BiInSe2Te, isolated sheet; SCAN (remark: doubtful); IP: 6.1 eV
vanadium dioxide (space group P2_1/c, monoclinic); PBEsol; ΔEf: -2.4 eV/atom; vs expt.: formation enthalpy = -341.1 kcal/mol for V2O4 (α, 298 K)
SnO (space group Cmc21); rev-vdW-DF2; ΔEf: -1.3 eV/atom; vs expt.: SnO (P4/nmm): formation enthalpy = -1.481 eV/atom (298 K)
Sn2Ge5Si5 (space group P1, triclinic); GFN1-xTB (tight binding); Voigt–Reuss–Hill shear modulus: 33.34 GPa; polycrystalline Young's modulus (Hill): 86.45 GPa; Poisson's ratio (Voigt–Reuss–Hill average): 0.296; estimated Vickers hardness (empirical correlation): 5.035 GPa; longitudinal sound velocity vl (polycrystalline): 5.230 km/s; transverse elastic wave velocity in the polycrystal: 2.813 km/s
CdHgZnS3 (space group P3m1, trigonal), (0001) plane strained biaxially by +1%; PBE+D3(BJ); theoretical band-gap energy: 0.6 eV
SnSi7C8 (space group P3m1, trigonal), (0001) plane strained biaxially by -0.8%; PBE; volume per atom: 11 Å³ per atom
Pd5Al3 (space group Pbam, orthorhombic), (010) plane strained biaxially by +1.5%; PET-OMat-S (machine-learned potential); E_strained − E_unstrained: 4.361 meV/atom; average in-plane stress (tensile positive): 3.072 GPa
BaMoS3 (space group P6_3/mmc, hexagonal), (11-20)-plane biaxial strain: +1.6%, cell clamped out of plane; SevenNet-l3i5 (machine-learned potential); E_strained − E_unstrained: 3.891 meV/atom; average in-plane stress (tensile positive): 1.600 GPa
Ag3Co (space group Imm2, orthorhombic); WC; ΔEf: 0.3 eV/atom
cobalt(II) selenide (space group P6_3/mmc, hexagonal); BLYP; volume per atom: 16 Å³ per atom; vs expt.: volume = 15.12 Å³/atom (diffraction)
Mg4PbP2Sb2 (space group P4/mmm, tetragonal); PBEsol; volume per atom: 26 Å³ per atom
CdNi2O4 (space group Fd-3m, cubic), ferromagnetic; r2SCAN; total magnetic moment per atom: 0.3 μB/atom
YIn4N5 (space group I4/m, tetragonal), (001) plane strained biaxially by +1.5%; HSE06@PBE; theoretical smallest valence-to-conduction band gap at the same k-point: 1.491 eV
RuPdGe2 (space group Pmn2_1, orthorhombic), (100) plane strained biaxially by +1.5%; r2SCAN; maximum first-shell Pd–neighbour separation r_max: 2.622 Å; out-of-plane strain normal to (100): -1.511 %
half-Heusler MnPtSb; AM05; mean density of states in a window of roughly ±0.2 eV centred on EF: 0.266 states/eV per atom; average vF: 7.813 10⁵ m/s; spin polarization around the Fermi energy: 83.77 %; maximum site-projected spin moment: 3.768 μ_B; vs expt.: ordered moment = 4.02 μB (for Mn, XMCD sum rules)
Mg2Cd3Hg3Se8 (space group P222, orthorhombic); r2SCAN; volume per atom: 28 Å³ per atom
MgCdZn2O4 (space group P1); PBEsol; theoretical band-gap energy: 0.7 eV
titanium monosilicide (space group Cmmm, orthorhombic), -2% [100] uniaxial strain; PBE; unit-cell edge length a: 3.584 Å; unit cell dimension b: 4.246 Å; unit-cell edge length c: 3.825 Å; theoretical density: 4.333 g/cc; mean nearest-neighbor separation: 2.621 Å; minimum distance from Ti to its nearest neighbors: 2.621 Å; vs expt.: unstrained TiSi (Pnma): density = 4.21 g/cm³ (X-ray)
Mg2ZnCl6 (space group C2/m), +2% biaxial strain in the (001) plane; PBE+D3(BJ); E_strained − E_unstrained: 4.292 meV/atom; average in-plane stress (tensile positive): 1.672 GPa
Cs2RbTaO8 (space group I-42m, tetragonal); LDA; volume per atom: 17 Å³ per atom
magnesium metavanadate (space group C2/m, monoclinic), at a pressure of 2.5 GPa; PBE (remark: doubtful); hole eff. mass (directional harmonic avg.): 3.642 mₑ
barium iron tantalate (space group P4/mmm, tetragonal), -2.4% [100] uniaxial strain; PBE (remark: not the ground state); volume per atom: 14 Å³ per atom
NaAuC2N2 (space group R-3, rhombohedral); r2SCAN; unit-cell edge length a: 6.477 Å; unit-cell edge length c: 25.57 Å; theoretical density: 4.376 g/cc; mean nearest-neighbor separation: 1.524 Å; minimum distance from C to its nearest neighbors: 1.168 Å; maximum first-shell C–neighbour separation r_max: 1.168 Å
MgZnO2 (space group P3m1, trigonal); r2SCAN; CBM effective mass: 0.28 mₑ
PbSnSb2 (space group R3m), at 3 GPa; vdW-DF-C09; volume per atom: 35 Å³ per atom
TaNb3As2P2 (space group Cm, monoclinic); PET-OMat-S (machine-learned potential) (remark: without LO-TO splitting); highest optical phonon frequency at Γ: 364 cm-1
GeSnO4 (space group Cmmm, orthorhombic); rigid-ion Morse (force field); bulk modulus B0: 247 GPa
aluminum; CHGNet 0.3.0 (machine-learned potential); volume per atom: 17 Å³ per atom; vs expt.: volume = 16.60 Å³/atom (diffraction)
SnGe3O8 (space group Pmmm); PBEsol (remark: doubtful: it includes the strain energy of another functional's geometry); ΔEf: -1.7 eV/atom
HfNbTi2O8 (space group Cm); PBEsol; ΔEf: -3.1 eV/atom
MgZn3O4 (space group P3m1), -3% uniaxial strain along [0001]; GW (G0W0 from PBE); theoretical smallest valence-to-conduction band gap at the same k-point: 2.618 eV; vs expt.: Mg0.25Zn0.75O (alloy, wurtzite, P63mc): band gap = 3.8 eV (film, 300 K, optical absorption)
1T-titanium diselenide; LDA+SOC; mean density of states in a window of roughly ±0.2 eV centred on EF: 0.330 states/eV per atom; average vF: 4.140 10⁵ m/s